Calculated properties

In the lab, bulk SnSe2 (P-3m1) shows a band gap of 1.2 eV (300 K, optical absorption). According to r2SCAN+D3(BJ), the (11-20) surface of SnSe2 [P6222] (10.0 Å film) has a calculated band gap of 0.00 eV. When BiTeCl (P63mc) is measured, the band gap is 0.77 eV (an absorption edge that doping may raise slightly, at 5 K, by infrared transmission, on thin flakes). At the GLLB-SC level, a sheet of BiTeCl [P63mc] (3 layers) shows a calculated band gap of 1.24 eV. As measured, bulk InGaS3 (P61) has a band gap of 2.73 eV (imaging spectroscopic ellipsometry). According to PBEsol, the (010) facet of indium gallium sulfide InGaS<sub>3</sub> [Cc, monoclinic] (thickness t = 6.7 Å) has a calculated band gap of 1.63 eV. Experiment gives bulk PbS0.5Se0.5 (alloy, Fm-3m) a band gap of 0.33 eV (300 K). At the PBEsol level, the (110) surface of Pb2SSe [P4/mmm] (6.0 Å film) shows a calculated band gap of 1.26 eV. At the r2SCAN+rVV10 level, AlBN2 [Amm2] shows a calculated band gap of 3.30 eV. As measured, bulk HfO2 (phase not stated) has a band gap of 5.8 eV. At the r2SCAN level, the (100) facet of hafnium oxide HfO<sub>2</sub> [P4<sub>2</sub>/nmc, tetragonal] (thickness t = 3.6 Å) shows a calculated band gap of 4.33 eV. At the HSE06@PBE level, a two-dimensional structure of SiGe<sub>5</sub>P<sub>6</sub> shows a calculated band gap of 2.31 eV. According to r2SCAN, the hafnium tantalum niobium carbide HfTa<sub>2</sub>NbC<sub>4</sub> [C2/m, monoclinic] has a calculated band gap of 0.00 eV. According to HSE06@PBE, the (110) surface of antifluorite Li2Se [Fm-3m] (4.3 Å film) has a calculated band gap of 3.98 eV. At the HSEsol level, the scandium aluminum oxide ScAlO<sub>3</sub> [R32, rhombohedral] shows a calculated band gap of 6.29 eV. At the PBEsol level, a two-dimensional structure of CdI2-type FeBr<sub>2</sub> [P-3m1, trigonal] (N = 2 layers) shows a calculated band gap of 0.00 eV. When GaSe (P63/mmc) is measured, the band gap is 2.0 eV. At the HSE06@PBE level, beta-GaSe [P63/mmc] shows a calculated band gap of 1.56 eV. According to r2SCAN+rVV10, the indium aluminum antimonide In<sub>3</sub>AlSb<sub>4</sub> [Pmm2, orthorhombic] has a calculated band gap of 0.23 eV. According to HSE06@PBE, a two-dimensional structure of LiOH [P4/nmm, tetragonal] (1 monolayer) has a calculated band gap of 5.62 eV. At the PBE+D3 level, Si<sub>3</sub>GeO<sub>8</sub> [C2, monoclinic] shows a calculated band gap of 4.83 eV. At the r2SCAN level, the (010) surface of YSc2In2N5 [Imm2] (4.6 Å film) shows a calculated band gap of 1.36 eV.